KRbMgZn2Se4 (space group Cm); DFT (r2SCAN); highest Γ-point phonon frequency of the simulation cell 275.8 1/cm; ΔE$_{mix}$ vs. C2/m Rb$_2$MgZn$_2$Se$_4$ and C2/m K$_2$MgZn$_2$Se$_4$ 1.638 meV/atom
Ca2MgSe3 (space group P-3m1); evGW0@r2SCAN; calculated E$_g$ (direct) 4.502 eV
GaAcF$_6$ (space group R-3m, No. 166); DFT (r2SCAN) (remark: without LO-TO splitting); highest-frequency Γ mode without LO–TO splitting 585 1/cm
BiPO$_4$ (bismuth phosphate) (space group Cmcm, No. 63); hybrid DFT (HSE06); mean atomic volume 13.5 A^3/atom; vs observed: BiPO4 (P21/m): volume = 13.44 Å³/atom (diffraction)
Li$_3$Bi (lithium bismuthide) (space group P6$_3$/mmc, No. 194); DFT-PBEsol (remark: without LO-TO splitting); highest-frequency Γ mode without LO–TO splitting 405 1/cm
InSc$_2$Mg (space group P4/mmm, No. 123); DFT (r2SCAN); unit-cell parameter a 4.576 angstrom; lattice constant c 4.286 angstrom; crystallographic density D$_x$ 4.239 g/cm³; mean nearest-neighbor separation 3.135 angstrom
TiZr$_2$C$_3$ (space group Immm, No. 71); hybrid DFT (HSE06); calculated bandgap energy 0.00 eV
NiPt$_2$Fe (space group P4/mmm, No. 123), uniaxial strain ∥ [001]: -2.25%; HSEsol; mean density of states in a window of roughly ±0.2 eV centred on E$_F$ 0.293 states/eV per atom; spin polarization near the Fermi level -45.93 %; maximum local spin moment 3.724 Bohr magnetons; energy difference ΔE with respect to the unstrained lattice 4.334 meV/atom; applied uniaxial stress (σ > 0 for tension) -4.465 GPa